Simulation summary

When ordered Zr$_{0.125}$Ti$_{0.875}$Si (space group No. 38) is calculated with PET-OMat-S (machine-learned potential), the formation energy is -0.54 eV atom⁻¹.
When BaYbMg$_4$Bi$_4$ (space group No. 12) is calculated with DFT (PBEsol), the ⟨d$_{NN}$⟩ (Ba site, 6-fold coordination) is 3.437 Å.
When B$_2$Al$_3$AsSb$_4$ (space group No. 44) is calculated with PBE+D3, the mean atomic volume is 23.8 Å³/atom.
We ran DFT (PBE) on Cd3Zn3Se2Te4 (space group P3m1) and found that its mean atomic volume is 30.5 Å³/atom.
We ran DFT (PBEsol) on ZnCuTe2 (space group P4/mmm) and found that its mean atomic volume is 21.1 Å³/atom.
When Ni$_2$AuSn (space group No. 225) is calculated with DFT (PBE), the mean atomic volume is 14.8 Å³/atom.
When double perovskite Ba2CoMoO6 is calculated with RPBE, the D(E) averaged from about 0.2 eV below to about 0.2 eV above E$_F$ is 0.489 states/eV per atom, the spin polarization around the Fermi energy is -100 % and the maximum spin magnetic moment on a single atom is 2.561 Bohr magnetons. Measurements on it find an ordered moment of 2 μB (for Co, 4 K, neutron diffraction).
When In$_2$AlN$_3$ (space group No. 71) is calculated with mBJ, the calculated direct band gap is 2.514 eV.